ScLuO<sub>3</sub> (space group I4/mcm), with the lattice vectors of BiScO<sub>3</sub>
functional: DFT-HSE06
computed smallest direct gap: 3.773 eV

BiSnCuIn (space group P3m1)
functional: WC
remark: doubtful: it includes the strain energy of another functional's geometry
formation energy: 0.1 eV/atom

CoPtGeSi (space group Pmn2<sub>1</sub>)
functional: r2SCAN+rVV10
remark: doubtful: it includes the strain energy of another functional's geometry
formation energy: -0.4 eV/atom

NbWMo2 (space group Fm-3m)
functional: rSCAN
remark: doubtful: it includes the strain energy of another functional's geometry
formation energy: -0.1 eV/atom

VSe<sub>2</sub>, 2D slab, strained +0.5% along both in-plane axes
functional: DFT-HSE06
remark: not the ground state; doubtful: this k-mesh is coarse for a metal
work function: 4.8 eV

VMoCo<sub>2</sub>Sb<sub>4</sub> (space group P-6m2)
functional: PET-OMat-S (machine-learned potential)
shear modulus (Hill average): 57.29 GPa
Young's modulus (Hill average): 148.9 GPa
elastic constant C11: 166.7 GPa
elastic constant C12: 83.59 GPa
elastic constant C13: 107.1 GPa
elastic constant C33: 202.7 GPa

Ga<sub>2</sub>InScO<sub>6</sub> (space group P3m1), -0.5% equibiaxial strain in (0001)
functional: DFT-PBEsol
lattice constant a: 3.298 Å
lattice constant c: 12.20 Å
density: 5.709 g/cm³
mean distance to the nearest neighbour: 2.011 Å
shortest distance from Sc to its first shell of neighbours: 1.904 Å
longest distance from Sc to its first shell of neighbours: 2.133 Å

monoclinic Li<sub>2</sub>CO<sub>3</sub>, ε<sub>biax</sub> = -2.25% in the (100) plane, all other strains zero
functional: GLLB-SC
electron effective mass: 2.69 m_e

SnSi4C5 (space group R3m), -1.6% uniaxial strain along [0001]
functional: DFT-PBE
electron effective mass: 0.34 m_e

Ag<sub>3</sub>Sb (space group Pmmn), +3% equibiaxial strain in (010)
functional: DFT-PBEsol
density of states within about 0.2 eV of the Fermi level: 0.235 states/eV per atom
energy relative to the unstrained cell: 12.47 meV/atom
mean in-plane stress, positive in tension: 3.505 GPa

hexagonal diamond (C), -1% equibiaxial strain in (0001)
functional: MACE-MPA-0 (machine-learned potential)
volume: 6 Å³/atom
observed: unstrained C (P63/mmc): volume = 5.56 Å³/atom (diffraction)

AgHf<sub>2</sub> (space group I4/mmm)
functional: DFT-PBEsol
volume: 20 Å³/atom

SrCa2F6 (space group P-3m1)
functional: HSE03
computed band gap: 9.0 eV

MnP-type WP, +2.25% equibiaxial strain in (001)
functional: PET-OMAD-S (machine-learned potential)
energy relative to the unstrained cell: 12.09 meV/atom
mean in-plane stress, positive in tension: 5.634 GPa

α-Si<sub>3</sub>N<sub>4</sub>
functional: PET-OMAD-S+D3(BJ) (machine-learned potential)
volume: 10 Å³/atom
observed: volume = 10.49 Å³/atom (diffraction)

LaRbAsCl (space group R3m), +1% equibiaxial strain in (0001)
functional: HSE06@PBE
computed smallest direct gap: 2.682 eV